According to PBEsol, a neutral vanadium vacancy (site 5 of 6) in ordered V7W0.5Mo0.5 in No. 65 (32-atom cell, from the pure elements) has a defect formation energy of 3.1 eV.

According to OFR2, Al2In3N4As in No. 8 has an average DOS within approximately ±0.4 eV of the Fermi level of 0.066 states/eV per atom.

According to r2SCAN, a neutral Ni-on-Bi antisite defect in half-Heusler BiNiGd (24-atom cell, from the pure elements) (remark: doubtful: it includes the strain energy of another functional's geometry) has a defect formation energy of 3.4 eV.

When undoped TaGaO4 (P2/c) is measured, the band gap is 4.61 eV (powder, diffuse reflectance). At the DD-RSH-CAM level, substitutional Hg on the Ga site in wolframite-type TaGaO4 (1 in 4) shows a calculated largest energy gap near the Fermi level of 4.081 eV and a calculated HOMO-LUMO energy gap ΔE_HL of 0.000 eV.

At the HISS level, a ScO(11-20) slab in No. 166 (8.2 Å film) (remark: doubtful) shows an electron work function of 2.5 eV.

According to r2SCAN, substitutional Ti on the W site in W4BaO12 in No. 229 (1 in 8) has an average DOS within approximately ±0.4 eV of the Fermi level of 0.120 states/eV per atom.

According to PBEsol+DMFT, a Ga2Fe3(11-20) slab in No. 166 (8.1 Å film) has a calculated band gap of 0.0 eV.

According to MS1, VCsS2 in No. 15 has a largest on-site spin moment of 0.000 μB.